Computed values

When SrMg$_{3}$SnN$_{4}$ [Cm] is calculated with HSE, the calculated least direct gap is 2.11 eV, the calculated band gap with spin-orbit coupling is 2.09 eV, the density is 4.40 g/cm³ and the energy above competing phases is 34 meV/atom.
When hexagonal Gd2O2S [P-3m1] is calculated with HSE, the calculated least direct gap is 4.31 eV and the calculated band gap with spin-orbit coupling is 4.03 eV. As measured, it has an optical gap of 4.6 eV (roughly, at an unstated temperature).
We ran HSE on gamma-Ca$_{2}$SiO$_{4}$ [Pnma] and found that its calculated least direct gap is 6.06 eV.
We ran HSE on AgInSeS [I2$_{1}$2$_{1}$2$_{1}$] and found that its calculated least direct gap is 1.23 eV and its calculated band gap with spin-orbit coupling is 1.21 eV.
When ordered Mg$_{0.75}$Cd$_{0.25}$O [Pmn2$_{1}$] is calculated with HSE, the calculated least direct gap is 3.86 eV, the calculated band gap with spin-orbit coupling is 3.74 eV, the density is 4.04 g/cm³ and the energy above competing phases is 76 meV/atom.
When stannite-type CuZn$_{2}$GaSe$_{4}$ is calculated with HSE, the calculated least direct gap is 1.80 eV.
When SmPO$_{4}$ [P2$_{1}$/c] is calculated with HSE (remark: 4f levels left out), the calculated least direct gap is 7.64 eV.
We ran HSE on Ba(SCN)2 [C2/c] and found that its calculated least direct gap is 5.10 eV.
We ran HSE on Zn2SnSiN4 [Pmn21] and found that its calculated least direct gap is 2.59 eV, its calculated band gap with spin-orbit coupling is 2.59 eV, its density is 5.90 g/cm³ and its energy above competing phases is 34 meV/atom.
We ran HSE on Ba$_{4}$Sb$_{2}$O$_{9}$ [P6$_{3}$/m] and found that its calculated least direct gap is 4.99 eV and its calculated band gap with spin-orbit coupling is 4.90 eV.
When CaWO$_{4}$ [I4$_{1}$/a] is calculated with HSE, the calculated least direct gap is 5.69 eV and the calculated band gap with spin-orbit coupling is 5.65 eV.
We ran HSE on olivine-type Mn$_{2}$SiS$_{4}$ [Pnma] and found that its calculated least direct gap is 2.53 eV.
When LiInSiO$_{4}$ [Pnma] is calculated with HSE, the calculated least direct gap is 5.10 eV.
When BaErAl$_{3}$SiO$_{3}$N$_{4}$ [P6$_{3}$mc] is calculated with HSE (remark: 4f levels left out), the calculated least direct gap is 3.90 eV and the calculated band gap with spin-orbit coupling is 3.88 eV.
When Mg2SeS [R3m] is calculated with HSE, the calculated least direct gap is 3.77 eV and the calculated band gap with spin-orbit coupling is 3.63 eV.
When Ge2Te3 [P1] is calculated with r²SCAN, the calculated least direct gap is 1.46 eV.